In the lab, YAuSn (P63mc) shows a = 4.636, c = 7.373 Å (diffraction). Calculations on YAuSn in P63mc with r2SCAN yield a lattice constant a of 4.670 Å and a unit-cell edge length c of 7.482 Å.
Calculations on orthorhombic Al3CoTaTi in Amm2 with PBEsol yield a lattice constant a of 3.960 Å, a lattice parameter b of 3.762 Å, a unit-cell edge length c of 11.78 Å, a ρ of 6.980 g/cc, a mean NN distance of 2.666 Å and a separation of the closest pair of atoms of 2.645 Å.
With WC, we obtain for a (110) slab of wakefieldite (O4VY) (10.1 Å thick film) a surface energy per unit area of 0.86 J m-2.
With r2SCAN, we obtain for Sb substituting for Sn in cubic ordered Sn0.375Si0.125Ge0.5 in P-43m (1 out of 12) (remark: doubtful) a mean density of states in a window of roughly ±0.4 eV centred on E_F of 0.137 states/eV per atom.
With PBEsol, we obtain for Mo substituting for Ta in rhombohedral AgO3Ta in R-3c (1 out of 8) a substitution energy E_sub of 3.70 eV.
With PBEsol, we obtain for rhombohedral Al3GePd4 in R3 an average volume per atom of 14.4 Å3/atom.
With AM05, we obtain for Si substituting for Sb (next to 4 Cu and 8 Ni) in Ni3Cu3Sb2 in P-4m2 (25% Si) a mean density of states in a window of roughly ±0.4 eV centred on E_F of 0.557 states/eV per atom.
Calculations on Pb substituting for Ga in chalcopyrite CuGaSe2 (1 out of 8) with LDA yield a substitution energy E_sub of 1.52 eV.
Calculations on monoclinic HgMg5S4Se2 in Cm with PBE yield a formation enthalpy of -1.17 eV per atom.
Calculations on Se substituting for As in Al2In2PAs2Sb in Pmm2 (25% Se) with PBE yield a lattice constant a of 4.259 Å, a lattice parameter b of 8.608 Å, a unit-cell edge length c of 6.038 Å, a mean dopant–neighbour distance over the 4 closest atoms of 2.698 Å and a change in cell volume per atom of 2.084 %.
Calculations on Br substituting for S (site 2 of 5) in HgMg4S5 in Cm (1 in 15) with HSE06 (remark: doubtful) yield a net spin magnetic moment per cell of 0.500 μ_B and a maximum local spin moment of 0.093 μ_B.
Calculations on monoclinic ordered Sn0.5Ge0.5C in Cm with PET-OMAD-S+D3(BJ) (machine-learned potential) yield a formation energy referenced to the P63mc phases of SnC and GeC of 24.70 meV/atom.
Experiment gives NbS2 (phase not stated) a formation enthalpy of -356 kJ/mol (298.15 K). With PBE+D2, we obtain for trigonal NbS2 in P-3m1 (remark: doubtful: it includes the strain energy of another functional's geometry) a formation enthalpy of -1.06 eV per atom.
With MACE-MPA-0 (machine-learned potential), we obtain for Y3InAs2Br6 in Fmmm a formation enthalpy of -1.35 eV per atom.
Calculations on I substituting for Te (site 4 of 5) in trigonal HfPt2SeTe5 in P3m1 (1 out of 20) with PBE+D3(BJ) yield a substitution energy E_sub of 0.37 eV.
With vdW-DF-cx, we obtain for Ti substituting for In in tetragonal Ba3F2In2O5 in I4/mmm (1 out of 4) (remark: doubtful: it includes the strain energy of another functional's geometry) a substitution energy E_sub of -4.17 eV.
With PET-OMat-S (machine-learned potential), we obtain for monoclinic GeSb2SnTe5 in Cm an average volume per atom of 33.5 Å3/atom.
With r²SCAN+rVV10+SOC, we obtain for In substituting for Pd in monoclinic NiPdSi2 in P21/m (1 out of 8) (remark: doubtful: it includes the strain energy of another functional's geometry) a substitution energy E_sub of 2.93 eV.
With r2SCAN, we obtain for monoclinic Hf4IrSi8Zr3 in Pm a ρ of 8.704 g/cc, a mean NN distance of 2.560 Å, a lattice constant a of 6.781 Å, a lattice parameter b of 3.810 Å, a unit-cell edge length c of 10.37 Å and a lattice parameter β (conventional cell) of 90.81 °.
Calculations on a two-dimensional crystal of tetragonal O4PbSn3 in P4mm (3 layers thick) with LDA (remark: doubtful) yield an electron affinity χ of 2.78 eV.
With SevenNet-0 (machine-learned potential), we obtain for Se substituting for N in willemite-II N4Si3 (1 out of 16) a substitution energy E_sub of 5.16 eV.
Calculations on a (110) slab of tetrataenite (FeNi) (5.3 Å thick film) with MACE-MPA-0 (machine-learned potential) yield a surface energy per unit area of 2.39 J m-2.
With PBEsol, we obtain for a (100) slab of orthorhombic Ge2NiTi in Pmn21 (9.7 Å thick film) a vacuum work function of 4.33 eV.
Calculations on a (010) slab of orthorhombic ordered W0.4Mo0.6 in Fmmm (8.9 Å thick film) with PBEsol yield a surface energy per unit area of 3.30 J m-2.
Calculations on tetragonal C8Nb5W3 in I4/mmm with PET-OMat-S (machine-learned potential) yield a compression modulus of 315 GPa.
Calculations on hexagonal Cu3PdSi2Zr3 in P-62m with LDA (remark: doubtful: it includes the strain energy of another functional's geometry) yield a formation energy referenced to the P31m phases of Zr3Cu4Si2 and Zr3Pd4Si2 of 23.71 meV/atom.
With PBEsol, we obtain for a thin (111)-oriented layer of Ru (thickness: approx. 11 Å) a mean density of states in a window of roughly ±0.2 eV centred on E_F of 1.243 states/eV per atom.
Calculations on cubic AlPdScZn in F-43m with PET-OMAD-S (machine-learned potential) yield a compression modulus of 112 GPa.
Calculations on V substituting for Mo in a sheet of MoSSe (1 in 12) with PBE yield a calculated largest spacing between adjacent energy levels near the Fermi level of 1.164 eV and a calculated gap between the highest occupied and lowest unoccupied levels of 0.045 eV.
Calculations on trigonal ordered PtS0.5Se0.75Te0.75 in P3m1 with TPSS yield a mean density of states in a window of roughly ±0.4 eV centred on E_F of 0.323 states/eV per atom.
With r2SCAN, we obtain for a two-dimensional crystal of rhombohedral BrMoP in R3m (2 layers thick) (remark: doubtful) a vacuum work function of 3.56 eV.
With PBE, we obtain for orthorhombic BrLaSe in Pnma a calculated minimum direct band gap of 1.587 eV.